First-principles data

Eliashberg theory (on r2SCAN's linear response, with PBEsol's spin-orbit correction) gives NiAs-type PtBi (space group No. 194) a r2SCAN electronic specific heat coefficient γ, including any spin-orbit correction of 3.36 mJ/(mol K²), a superconducting transition temperature from anisotropic Eliashberg theory in r2SCAN, including any correction for spin-orbit coupling of 1.1 K, an electron-phonon coupling strength of 0.56, a superconducting T<sub>c</sub> within the isotropic approximation to Eliashberg theory of 1.0 K, a defect-free London length λ<sub>L</sub> of 38 nm and an intrinsic coherence length ξ<sub>0</sub> (r²SCAN, SOC-corrected where applicable) of 774 nm. Measurements on it find an electron–phonon coupling constant of 0.526 (by McMillan's formula from the critical temperature, on a single crystal) and a superconducting temperature of 1.21 K (B8_1).

r2SCAN gives Ge3 O8 Zn2 (space group No. 212) an aa component of the lattice thermal conductivity tensor at room temperature (BTE with r2SCAN force constants) of 10.97 W/(m·K), a κ<sub>lat</sub>,b (300 K, BTE, r2SCAN) of 10.97 W/(m·K), a lattice thermal conductivity along [001] at room temperature obtained by solving the BTE with r2SCAN force constants of 10.97 W/(m·K), a mean free path above which phonons carry half of the heat at room temperature (Boltzmann transport, r²SCAN) of 146.9 nm, an average lattice thermal conductivity κ<sub>L</sub> at room temperature without isotope scattering (Boltzmann transport equation, r2SCAN) of 11.10 W/(m·K) and a fractional four-phonon contribution to the inverse lifetime of heat-carrying phonons at room temperature from Boltzmann transport theory at the r2SCAN level of 3.0 %.

HSE06 predicts that Cu1 Ga1 S4 Sn1 (space group No. 82) has a cell volume per atom of 22 Å^3/atom.

r2SCAN+rVV10 predicts that Dy4 Tl5 (space group No. 193) has a cell volume per atom of 27 Å^3/atom.

r2SCAN gives Be1 Ni3 Sc2 (space group No. 166) a bulk modulus K of 139 GPa.

the bands' velocities (r2SCAN, with PBEsol's spin-orbit correction) gives Hf1 N5 Y4 (space group No. 12) (spin-orbit: if heavy) a plasma frequency ω<sub>p</sub> (r²SCAN, with any spin-orbit correction) of 4.17 eV.

r2SCANh gives O4 Ta1 Tl3 (space group No. 173) a formation energy of -1.8 eV/atom.

r2SCAN, with independent particles predicts that ErNi2Si2 (space group I4/mmm) has a k<sub>film</sub>(365 nm) of 1.96 and a n<sub>film</sub>(365 nm) of 2.49.

r2SCAN's bands with HSE06's correction to the gap (with spin-orbit coupling) predicts that Na1 Nd1 O2 (space group No. 141) (temperature: 300, carriers: electrons, doping: 19) (remark: 4f levels left out) has a calculated band gap in the presence of spin-orbit coupling of 4.89 eV.

HSE06+D3 predicts that Bi4In2Se9 (space group P-3c1) has a cell volume per atom of 28 Å^3/atom.

G₀W₀@r2SCAN predicts that Cl3 Cs1 (space group No. 62) has an onset of fast impact ionization (II) by conduction electrons in one-shot GW of 11.8 eV, a calculated G0W0 quasiparticle gap used in the ionisation rate calculation of 6.05 eV, an onset energy of fast impact ionization for holes (G0W0) of 12.5 eV and a hot-electron lifetime 15 eV above the conduction band edge (G0W0) of 2.79 fs.

r2SCAN predicts that Pb1 S4 Sc2 (100) (space group No. 62) has an ionisation energy of 5.5 eV.

r2SCAN predicts that Ca1 In2 Pd1 (170) (space group No. 63) has a surface formation energy of 0.8 J/m².

r2SCAN predicts that Ge1 Nd5 Se4 (001) (space group No. 87) has a vacuum work function of 2.7 eV.

r2SCAN, for the best-conducting or the mean polarisation predicts that Au1 Ga1 K2 (space group No. 160) has a lowest plasmon energy (best-conducting or mean polarization) of 4.33 eV.

r2SCAN's bands fitted to HSE06's (with spin-orbit coupling) predicts that Mg2 N3 P1 (space group No. 36) has a HSE06+SOC band gap of the bands used of 5.11 eV.

strained cells' stresses (r2SCAN) predicts that As7 Ga8 P1 (space group No. 216) has a P-wave modulus (AMSET input) of 139 GPa.

r2SCAN gives Mg2GeSiN4 (space group I-42m) a shear elastic modulus of 96 GPa and a Young's modulus of elasticity of 246 GPa.

r2SCAN gives Al2 P4 Sr3 (space group No. 15) a net magnetization of 0.0 μB per atom.

r2SCAN+rVV10 with independent particles and HSE06's gap predicts that Be1 Te2 Zn1 (space group No. 115) has a difference in optical absorption threshold between polarizations of 0.22 eV, an ε<sub>∞</sub> (IPA) of 7.19, a maximum theoretical power conversion efficiency (PCE) of a solar absorber layer 500 nm thick of 3.8 % and an α(589 nm) of 0.00 per μm.

r2SCAN predicts that Ge2 N2 Sr3 (space group No. 11) has a bulk modulus K of 55 GPa.

TASK gives Cu2GeTeS2 (space group Cc) a calculated band gap of 0.2 eV.

strained cells' stresses (r2SCAN+rVV10) gives In1 S3 Sb1 (space group No. 62) a P-wave modulus (AMSET input) of 61 GPa.

r2SCAN gives the (100) surface of Ti2NbO6 (space group P42/mnm) a surface formation energy of 1.0 J/m².

r2SCAN predicts that Hf3Sb (space group I-4) has a spin polarization of the current (negative for minority spin) of 0.00 %, a smallest principal plasma frequency of 1.17 eV, a maximum plasma frequency over all directions of 1.88 eV, a ρλ of 46.1 10⁻¹⁶ Ω m², a minimum ρλ over the transport axes of 29.8 10⁻¹⁶ Ω m² and a resistivity × electron MFP, worst axis of 63.6 10⁻¹⁶ Ω m².

r2SCAN gives Ga1 Mn1 Sn1 (space group No. 139) a formation energy of -0.1 eV/atom.

r2SCAN predicts that Al2 Hf5 N3 (space group No. 166) has a formation energy of -1.3 eV/atom.

r2SCAN predicts that As2 S5 (space group No. 43) has a formation energy of -0.1 eV/atom. In experiments on As2 S5 (phase not stated), the formation enthalpy is -35 kcal/mol, or -0.217 eV/atom (298 K).

r2SCAN gives Na2 Sn3 Zn1 (space group No. 8) a D<sub>calc</sub> of 4.96 g cm⁻³, a formation energy ΔE<sub>cp</sub> relative to the most competing phases of 24 meV per atom, a cohesive energy E<sub>c</sub> of 2.40 eV/atom and an electronic density of states at the Fermi level N(E<sub>F</sub>) of 0.20 per eV per atom.

r2SCAN gives Hf1 N4 Y3 (space group No. 12) a bulk modulus K of 194 GPa.

r2SCAN gives Ag2 In2 S5 Zn1 (001) (space group No. 8) (remark: may be polar) a surface formation energy of 0.5 J/m².

r2SCAN gives the (001) surface of Ni6Zn5Al (space group P2/m) (no spin) a surface formation energy of 1.6 J/m².